Simulation summary

AuCuPd6Sn4 (No. 164); DFT (r2SCAN); average volume per atom 17 A^3/atom
Ba2In2O5 (Ima2), Al substituting for In (4-fold site), 1 in 8; DFT (r2SCAN); calculated max. energy gap near E_F 1.613 eV; calculated highest occupied to lowest unoccupied eigenvalue gap 1.613 eV; vs experiment: Ba2In2O5 (Ima2): optical gap 2.94 eV (at an unstated temperature, by diffuse reflectance spectroscopy, on a polycrystal)